DFT results

[SevenNet-l3i5 (machine-learned potential)] MgCu4O5 in P6_3mc (remark: doubtful: it relaxed to a cell whose proportions differ from the given one's by over 8%): modulus of rigidity (Hill average) = 8.97 GPa, E_Hill = 26.22 GPa, elastic constant C11 = 147.7 GPa, elastic constant C12 = 140.0 GPa, elastic constant C13 = 101.5 GPa, elastic constant C33 = 109.1 GPa
[EAM (force field)] Mo3Ni in Pm-3m: polycrystalline longitudinal elastic wave velocity v_l = 4.000 km s⁻¹, polycrystalline transverse sound velocity = 1.814 km s⁻¹, Debye temperature from elastic wave velocities = 242.6 K
[GFN1-xTB (tight binding)] 3R-MoSe2 in R3m, +0.5% biaxial strain in the (0001) plane (remark: doubtful: it relaxed to a cell whose proportions differ from the given one's by over 8%): E_strained − E_unstrained = 0.495 meV per atom, average in-plane stress (tensile positive) = 0.773 GPa
[PW91] HFeSe2 in Pnnm, +0.8% biaxial strain in the (001) plane: net magnetization = 0.2 μB/atom
[PBE] In2Ga2AlSb5 in R3m: lowest q = 0 optical phonon frequency ν_opt (minus sign if imaginary) = 27.10 1/cm
[LDA] NiRhAsBi in P3m1: average DOS within approximately ±0.2 eV of the Fermi level = 0.685 states/eV per atom, mean magnitude of the group velocity on the Fermi surface = 5.007 10⁵ m/s
[GLLB-SC] GaBP2 in P3m1, (0001) plane strained biaxially by -0.8%: m_e* = 0.31 m0
[r2SCAN] Ba3SnTa2O9 in P6_3/mmc: mass per unit volume = 6.983 g cm⁻³, mean nearest-neighbour distance = 2.168 Å, a = 5.996 Å, c-axis length = 15.84 Å, average distance from the Sn site to its 6 nearest neighbors = 2.406 Å
[GW (G0W0 from PBE)] Al2PSb in R3m, -1% biaxial strain in the (0001) plane: theoretical lowest direct bandgap = 1.189 eV
[GLLB-SC] Zn2SnGeO6 in R3, +1.5% biaxial strain in the (0001) plane (remark: doubtful): directionally averaged hole effective mass (harmonic mean) = 3.622 m0
[PET-OMAD-S (machine-learned potential)] Cs2AuInCl6 in P4/mmm: bulk modulus K = 29 GPa
[PET-MAD-S 1.6 (machine-learned potential)] SnSi3 in Fmm2, uniaxially strained by +2% along [001]: cell volume per atom = 25 Å³/atom
[PBE] CsCl-type ruthenium monosilicide in Pm-3m, 4.5 GPa: cell volume per atom = 12 Å³/atom
[PBE] AlPt in R-3m: ΔE_f = -0.8 eV/atom; vs experiment: AlPt (P213): formation enthalpy -47.95 kcal/mol, or -1.04 eV/atom (298 K)
[MS2] CaSrZr2O6 in Cmmm (remark: doubtful: it includes the strain energy of another functional's geometry): ΔE_f = -3.4 eV/atom
[PBE] ScBa2Cu3O7 in Pmmm: ΔE_f = -1.8 eV/atom
[PBE] Ti2AlCu in P4/mmm: cell volume per atom = 15 Å³/atom
[LDA] HfPtSe2Te2, two-dimensional (2D) nanosheet (remark: doubtful): electron affinity (EA) = 4.8 eV
[PBEsol] SiGe in P63mc: theoretical lowest direct bandgap = 0.287 eV
[PBEsol] ScTiIr4 in F-43m: cell volume per atom = 16 Å³/atom
[PBEsol] Cs2AgYCl6 in Fm-3m, (001) plane strained biaxially by +2%: average ε_∞ = 3.267, long-wavelength index of refraction (isotropic average) = 1.807, birefringence n_∥ − n_⊥ relative to the optic axis = 0.020
[vdW-DF2] Si (silicon): modulus of rigidity (Hill average) = 60.78 GPa, E_Hill = 142.8 GPa, elastic constant C44 = 72.80 GPa, polycrystalline transverse sound velocity = 5.328 km s⁻¹, Debye temperature from elastic wave velocities = 625.4 K; vs experiment: shear modulus 66.7 GPa (298 K, Voigt-Reuss-Hill average), Young's modulus 165 GPa (single crystal, whisker), C44 79.6 GPa (single crystal, 298 K, adiabatic), transverse speed of sound 5.35 km/s (298 K, isotropic average from elastic moduli), Debye temperature 647 K
[r2SCAN] In3Al3P3Sb2As in Aem2: total energy with respect to the Pmm2-ordered phase = -11.22 meV per atom
[PBEsol] luzonite AlGa3As4 in P-43m (remark: without LO-TO splitting): maximum zone-center phonon frequency (no LO-TO splitting) = 354 1/cm
[PBEsol] Ni3Fe in R-3m: a = 2.458 Å, c-axis length = 24.19 Å, mass per unit volume = 9.131 g cm⁻³, mean nearest-neighbour distance = 2.458 Å, minimum first-shell distance around Fe = 2.458 Å, longest Fe bond length in the first coordination shell = 2.463 Å
[MACE-MPA-0+D3(BJ) (machine-learned potential)] Zr3HfO8 in Amm2, (001) plane strained biaxially by +1.5%: cell volume per atom = 12 Å³/atom
[PET-OMAD-S (machine-learned potential)] Pb3C2Ge in P3m1: cell volume per atom = 22 Å³/atom
[WC] cuprite (cuprous oxide): cell volume per atom = 13 Å³/atom; vs experiment: volume 12.97 Å³/atom (diffraction)
[PBE+D3(BJ)] HfNbSn2S8 in Cm, (100) plane strained biaxially by -1%: a = 23.73 Å, cell parameter along the b axis = 3.537 Å, c-axis length = 6.346 Å, mass per unit volume = 4.946 g cm⁻³, mean nearest-neighbour distance = 2.506 Å, minimum first-shell distance around Hf = 2.521 Å
[PBEsol] CdPb3TeSe3 in Cm (remark: doubtful): ΔE_f = -0.4 eV/atom
[PBE] K2Sn2PSb in P3m1: ΔE_f = -0.3 eV/atom
[PET-OMat-S (machine-learned potential)] Cd2Zn2S3Se in P3m1: cell volume per atom = 24 Å³/atom